DFT results

DFT (LDA) run on CrI2 [Cmc2_1], 2D slab, layer number N = 1 (remark: doubtful: it relaxed to a cell whose proportions differ from the given one's by over 8%) finished: net magnetic moment = 1.33 μB per atom
DFT (PBEsol) run on MnCoSn2O6 [R3] (remark: not the ground state) finished: net magnetic moment = 0.78 μB per atom
PBE+U run on CdNiCl4 [C2/m], 2D slab, layer number N = 1 finished: net magnetic moment = 0.33 μB per atom
WC run on Pd2Ni3, (100) thin film, ≈7-Å-thick layer, film plane {211} in the underlying cubic frame finished: net magnetic moment = 0.58 μB per atom
DFT (r2SCAN) run on Mn2PdNi, (110) film, about 8 Å thick (on the ordered crystal's own axes), with Co for the outermost Mn finished: net magnetic moment = 1.73 μB per atom
r2SCAN+rVV10 run on WReS2Te2 [Pm] finished: net magnetic moment = 0.03 μB per atom
DFT (r2SCAN) run on MnFe6 [C2/m] finished: net magnetic moment = 2.09 μB per atom
DFT (PBEsol) run on ordered HfMo0.5W0.5Fe4 [P3m1] (remark: doubtful) finished: net magnetic moment = 0.18 μB per atom
HSEsol run on Sr2FeO3Cl [P4/nmm], (100) surface, 9.7 Å film (remark: not the ground state) finished: net magnetic moment = 0.71 μB per atom
HSE06+D3(BJ) run on Li2VAlO4(100) surface [Pmmn], 10.1 Å thin film finished: net magnetic moment = 0.25 μB per atom
DFT (PBE) run on TiRuV2O6 [R3] finished: net magnetic moment = 0.40 μB per atom
DFT (PBEsol) run on CoNiCu [I4mm], (110) surface, 8.7 Å film finished: net magnetic moment = 0.79 μB per atom
DFT (PBE) run on PdNiAu2 [P4/mmm] finished: net magnetic moment = 0.13 μB per atom
hybrid DFT (HSE06) run on CoNi3O6 [R3] finished: net magnetic moment = 0.30 μB per atom
DFT (PBEsol) run on eta-Fe2C(001) surface, 4.2 Å thin film finished: net magnetic moment = 1.30 μB per atom
DFT (PBEsol) run on Fe3CoNi2(010) surface [C2/m], 5.4 Å thin film finished: net magnetic moment = 1.96 μB per atom
DFT (PBE) run on FeCoB [Fmmm] finished: net magnetic moment = 0.97 μB per atom
DFT (PBE) run on CoCuAl2 [P4/mmm] finished: net magnetic moment = 0.11 μB per atom
BLYP run on Fe3Si(110) surface [Fm-3m], 5.9 Å thin film finished: net magnetic moment = 1.53 μB per atom
DFT (LDA) run on CdCl2-type NiI2, 2D slab, layer count 4 (remark: not the ground state) finished: net magnetic moment = 0.62 μB per atom
DFT (PBEsol) run on CoTiO3(0001) surface [R-3], 4.6 Å thin film finished: net magnetic moment = 0.60 μB per atom
DFT (r2SCAN) run on ThFeB4 [Cmmm] finished: net magnetic moment = 0.32 μB per atom
DFT (PBE) run on KMnP(100) surface [P4/nmm], 7.6 Å thin film (remark: not the ground state) finished: net magnetic moment = 0.79 μB per atom
DFT (PBEsol) run on NiSnBr6 [R3] finished: net magnetic moment = 0.25 μB per atom
DFT (PBEsol) run on NdB6(110) surface [Pm-3m], 8.7 Å thin film finished: net magnetic moment = 0.48 μB per atom
DFT (PBEsol) run on spinel CoRh2O4 finished: net magnetic moment = 0.43 μB per atom
DFT (PBE) run on CuAu-type NiPt finished: net magnetic moment = 0.49 μB per atom [experiment: Ni0.5Pt0.5 (alloy, Fm-3m): saturation moment per atom 0.22 μB (average moment per atom)]
DFT (PBE) run on B20 MnSi(001) surface, 6.8 Å thin film finished: net magnetic moment = 0.87 μB per atom
DFT (r2SCAN) run on MnSe2(001) surface [Pa-3], 11.6 Å thin film (remark: not the ground state) finished: net magnetic moment = 1.03 μB per atom
DFT (LDA) run on BiVP2Br2 [Pm] finished: net magnetic moment = 0.00 μB per atom
DFT (r2SCAN) run on ScMnNi2P2 [Pmc21] finished: net magnetic moment = 0.66 μB per atom
DFT (PBE) run on MnP, (001) thin film, thickness ≈ 9 Å, B substituted for the outermost P finished: net magnetic moment = 0.72 μB per atom